Calculated properties

1. W2TiMoS8 (P3m1), Bi substituting for Mo, 1 in 4: PET-OMAD-S (machine-learned potential) (remark: doubtful: it includes the strain energy of another functional's geometry) substitutional energy 6.26 eV
2. (100)-oriented RuNi4Al5 surface (C2/m), 11.8 Å thick: TM DOS within ~0.2 eV of EF 0.438 states/eV per atom
3. SrMgAl3 (I-4m2): SCAN DOS within ~0.4 eV of EF 0.279 states/eV per atom
4. Zr4GaSb (P4/mcc), neutral missing Sb atom, 24-atom simulation cell: HSE06 DOS within ~0.4 eV of EF 0.599 states/eV per atom
5. Rb2AgCrCl6 (R-3), Br at the Cl position, 1 of 18 replaced: PBEsol+DMFT largest paramagnetic-state d-shell local moment at long times 3.146 μ_B, largest instantaneous d-shell moment m_inst 3.308 μ_B
6. Ag2GeTe3 (Cmc2_1): HSE06 theoretical lowest direct bandgap 0.725 eV, directionally averaged hole effective mass (harmonic mean) 0.263 mₑ
7. Fe2Pt2PdNi3 (C2/m): r2SCAN net magnetization 1.27 μB/atom
8. (11-20)-oriented CdZn2S2Te surface (P3m1), 4.1 Å thick: r2SCAN ionisation energy 6.02 eV
9. (10-10)-oriented CaCuIn surface (P-62m), 19.1 Å thick: HSE06 (remark: doubtful) DOS within ~0.2 eV of EF 0.436 states/eV per atom
10. (11-20)-oriented Ti4ZnGeC2 surface (P-6m2), 6.1 Å thick: PET-MAD-S 1.6 (machine-learned potential) surface energy 2.44 J/m²
11. In2Ga6As5Sb3 (P3m1), Ge at the Sb position (next to 1 Ga and 3 In), 1 of 9 replaced: r2SCAN substitutional energy 0.13 eV
12. (11-20)-oriented Cd2Zn2S3Te surface (R3m), 6.1 Å thick: PBEsol surface energy 0.29 J/m²
13. (001)-oriented tetragonal yttrium niobate surface, 13.6 Å thick: HSE06 theoretical lowest direct bandgap 5.547 eV; vs measured: bulk YNbO4 (C2/c): band gap 4.1 eV
14. CdI2, neutral I vacancy in a sheet, 36-atom cell, I-rich: MACE-MPA-0 (machine-learned potential) defect formation enthalpy ΔHf 1.60 eV
15. Pt7ZnSi2 (I4/mmm), Ni at the Pt position (11-fold site), 1 of 21 replaced: PBEsol (remark: doubtful: it relaxed to a cell whose proportions differ from the given one's by over 8%) substitutional energy 0.35 eV
16. (100)-oriented Pd5Ni2 surface (I4/mmm), 5.4 Å thick: r2SCAN (remark: doubtful: it includes the strain energy of another functional's geometry) surface energy 1.85 J/m²
17. (11-20)-oriented KScSe2 surface (R-3m), 9.9 Å thick: HSE06 theoretical band gap 2.34 eV
18. gamma-InSe (R3m), Mn substituting for In (site 2 of 2), 1 in 14: rVV10 (remark: doubtful: the moment doesn't fit the electron count, so bands are partly filled on this k-mesh) net spin magnetic moment per cell 4.25 μ_B, largest on-site spin moment 3.907 μ_B
19. CaSb2O4 (C2/m): HSE06+D3(BJ) theoretical widest band gap in the vicinity of the Fermi level 3.665 eV, theoretical energy gap between occupied and unoccupied states 3.665 eV
20. (110)-oriented hollandite-type manganese dioxide surface, 13.7 Å thick: PBEsol (remark: not the ground state) largest on-site spin moment 2.594 μ_B
21. Mg2Hf2Pt3 (R-3m): r²SCAN+D3(BJ)-ATM formation energy -0.95 eV/atom
22. LaCuO3 (R-3c), Lu substituting for La, 1 in 8: r²SCAN+SOC DOS within ~0.4 eV of EF 0.254 states/eV per atom
23. Ga7Al3 (P-1), neutral Ga vacancy (site 2 of 4), 30-atom cell, Ga-rich: LDA (remark: doubtful: it includes the strain energy of another functional's geometry) defect formation enthalpy ΔHf 0.18 eV
24. LaPdIn2 (Cmcm): PBEsol volume per atom 23.0 Å³/atom; vs measured: volume 23.24 Å³/atom (diffraction)
25. (100)-oriented GaAl2As3 surface (Pmn2_1), 4.0 Å thick: PET-OMAD-S (machine-learned potential) surface energy 0.64 J/m²
26. (100)-oriented Pb4SnSSe4 surface (I4/m), 19.1 Å thick: HSE06 theoretical lowest direct bandgap 1.211 eV
27. MgIn3Ga2O8 (Imm2): HSE06 DOS within ~0.4 eV of EF 0.082 states/eV per atom
28. MoCu5 (R32): LDA (remark: doubtful: it includes the strain energy of another functional's geometry) formation energy 0.31 eV/atom
29. Hf6Re2WPt3 (Cmmm): r2SCAN DOS within ~0.4 eV of EF 0.486 states/eV per atom, modulus of rigidity (Hill average) 81.83 GPa, VRH Young's modulus 216.2 GPa, excess enthalpy over a mechanical mixture of P4/mmm Hf2RePt and P4/mmm Hf2WPt -1.436 meV per atom, Poisson's ratio (Voigt–Reuss–Hill average) 0.321, longitudinal sound speed in the polycrystalline material 4.251 km s⁻¹
30. C15 NbCr2 (Fd-3m), Cd at the Cr position, 1 of 16 replaced: LDA (remark: doubtful: it includes the strain energy of another functional's geometry) substitutional energy 1.70 eV
31. Sc5PtPd2 (Fmmm), neutral missing Pd atom, 32-atom simulation cell: r²SCAN+D3(BJ) DOS within ~0.4 eV of EF 1.056 states/eV per atom
32. CoNiAl6 (R3m): r2SCAN net magnetization 0.25 μB/atom